Simulation summary

potassium bismuthate (P6322) / HSE06 / volume per atom 17 Å3/atom
Cd2NbSbO7 (P4122) / r2SCAN / volume per atom 13 Å3/atom
Al5 Zn1 Zr8 (Cmmm) / r2SCAN / volume per atom 20 Å3/atom
B2 Ir2 Zn1 (I4/mmm) / r2SCAN / volume per atom 11 Å3/atom; vs experiment: volume 11.08 Å³/atom (diffraction)
Cu3 Hf1 Li1 Te4 (P-43m) / r2SCAN / volume per atom 26 Å3/atom
B6 Hg1 Mg3 O13 (Cmm2) / r2SCAN / volume per atom 9 Å3/atom
Sc2GaTe (P63/mmc) / r2SCAN / volume per atom 23 Å3/atom
Al1 Cu1 Ni3 Si3 (R3) / r2SCAN / volume per atom 12 Å3/atom
Al2 B9 Nd2 (I4/mmm) / r2SCAN / volume per atom 12 Å3/atom
Mg3CdSc8Se16 (P-4m2) / r2SCAN+rVV10 / volume per atom 25 Å3/atom
Hf2 Ni1 Pt5 (Amm2) / r2SCAN / volume per atom 16 Å3/atom
Li3TaO4 (I-43m) / r2SCAN / volume per atom 9 Å3/atom; vs experiment: Li3TaO4 (C2/c): volume 9.43 Å³/atom (293 K, diffraction)